trigonal HfTi2TaN4 (space group #156) | hybrid DFT (HSE06) | electronic density of states near the Fermi level (within about 0.4 eV) 0.284 states/eV per atom
orthorhombic Ca2Pt2Sn (space group #71), (100) surface, 8.9 Å film | N12 | electronic density of states near the Fermi level (within about 0.2 eV) 0.656 states/eV per atom
G-phase Ti6Co7Al16, Cu(Co) (site 1 of 2), 1 in 7 | DFT (PBEsol) | electronic density of states near the Fermi level (within about 0.4 eV) 0.622 states/eV per atom
rhombohedral InGa2Al3As6 (space group #146) | DD-RSH-CAM+SOC | theoretical largest energy gap near the Fermi level 1.641 eV | theoretical ε(lowest unoccupied) − ε(highest occupied) 1.641 eV
tetragonal KNaGdTaO5 (space group #129), (100) surface, 11.3 Å film | HISS | maximum site-projected spin moment 6.947 μ_B
cubic SrLaCoH6 (space group #216), neutral La(i), 36-atom cell | HSEsol | electronic density of states near the Fermi level (within about 0.4 eV) 0.057 states/eV per atom | spin polarization near the Fermi level 79.55 % | maximum site-projected spin moment 1.515 μ_B
monoclinic ordered MoS1.25Se0.5Te0.25 (space group #6), atomically thin sheet, 1 layer | DFT-LDA (remark: doubtful) | orientationally averaged effective hole mass (harmonic average) 0.642 m₀
Ir4Co (space group R-3m) | DFT (PBEsol) | elastic modulus C13 167.6 GPa | elastic modulus C33 670.3 GPa | elastic modulus C44 190.0 GPa | maximum site-projected spin moment 1.516 μ_B | ν_H 0.241 | longitudinal sound speed in the polycrystalline material 5.599 km s⁻¹
orthorhombic FrHPo (space group #38), (010) surface, 9.4 Å film | HISS | theoretical band gap 0.00 eV
monoclinic YPt3P (space group #6), S(P), 1 in 6 | DFT (PBEsol) | electronic density of states near the Fermi level (within about 0.4 eV) 0.469 states/eV per atom
SrAuCuGe2 (space group I-4m2), Sn substituting for Ge, 1 in 10 | DFT-LDA (remark: doubtful: it includes the strain energy of another functional's geometry) | substitution energy 0.05 eV
trigonal ordered Hf0.75Zr0.25S1.75Te0.25 (space group #156), Bi(Zr), 1 in 4 | PET-OMat-S (machine-learned potential) (remark: doubtful: it includes the strain energy of another functional's geometry) | substitution energy 3.85 eV
orthorhombic PVO4 (space group #63), neutral Vac(P), 36-atom cell, from the pure elements | DFT (r2SCAN) (remark: not the ground state) | E_f 5.94 eV
monoclinic InGa2Al3P6 (space group #5), (100) surface, 11.7 Å film | DFT (PBEsol) | theoretical band gap 1.16 eV
hexagonal ZrCo3Si2 (space group #191), Ga(Si), 1 in 12 | hybrid DFT (HSE06) | substitution energy 1.33 eV
BiTeO3I (space group P21/c), neutral Te-on-I antisite, 24-atom cell | DFT-LDA | M_tot per cell 1.001 μ_B | maximum site-projected spin moment 0.398 μ_B
CuAu-type NbIr, (101) surface, 11.4 Å film | HISS (remark: doubtful: it includes the strain energy of another functional's geometry) | surface energy 2.35 J/m^2
hexagonal Y3IrPd2Al3 (space group #189) | PET-OMAD-S (machine-learned potential) | lowest optical phonon frequency at Γ (imaginary shown as negative) 87.21 1/cm
Hf4O, thin (010)-oriented layer, about 14 Å thick | hybrid DFT (HSE06) | theoretical band gap 0.00 eV
hexagonal BaPd6Sb4 (space group #187), Sn(Sb) (9-fold site), 1 in 12 | r2SCAN+rVV10 | substitution energy -0.16 eV
MnB (space group Cmcm) | DFT-LDA | magnetic moment per atom 0.81 μB/atom; vs observed: saturation moment per atom 0.77 μB (10 K, vibrating-sample magnetometry)
monoclinic Nb2Co7 (space group #12) | PET-OMat-S (machine-learned potential) (remark: doubtful) | lowest optical phonon frequency at Γ (imaginary shown as negative) 85.03 1/cm
Mo2AsS2 (space group P21/m) | DFT (PBEsol) | cell volume per atom 16.6 Å^3/atom
tetragonal ordered Hg0.5Zn0.5Se (space group #122) | MACE-MPA-0 (machine-learned potential) | cell volume per atom 27.0 Å^3/atom
trigonal Y2CN2O2 (space group #164), (11-20) surface, 3.7 Å film | hybrid DFT (HSE06) | electron affinity χ 1.41 eV
Zr3FeN (space group Cmcm) | PBEsol+DMFT | maximum long-time d-shell magnetic moment in the paramagnetic phase 0.372 μ_B | largest instantaneous d-shell magnetic moment 1.835 μ_B | effective mass enhancement 1.224
tetragonal Pt4AgCu5 (space group #123), (101) surface, 5.4 Å film | DFT (PBEsol) | electron work function 4.98 eV
Mg2Cd3HgTe6 (space group P-4m2), Bi substituting for Mg, 1 in 8 | r2SCAN+rVV10 (remark: doubtful) | substitution energy 3.16 eV
orthorhombic CdHg2SSeTe (space group #44) | optB88-vdW (remark: doubtful: it includes the strain energy of another functional's geometry) | ΔH_mix relative to Cd3SSeTe (Imm2) and Hg3SSeTe (Imm2) -14.74 meV per atom
monoclinic Ba2LaN2 (space group #12) | r2SCAN+D3(BJ) | electronic density of states near the Fermi level (within about 0.4 eV) 0.310 states/eV per atom
Ag2Zn3Al2 (space group C2/m), Cd substituting for Al, 1 in 8 | HISS | electronic density of states near the Fermi level (within about 0.4 eV) 0.256 states/eV per atom
monoclinic Mo3Al8 (space group #12), (100) surface, 4.5 Å film | PET-MAD-S 1.6 (machine-learned potential) | surface energy 2.19 J/m^2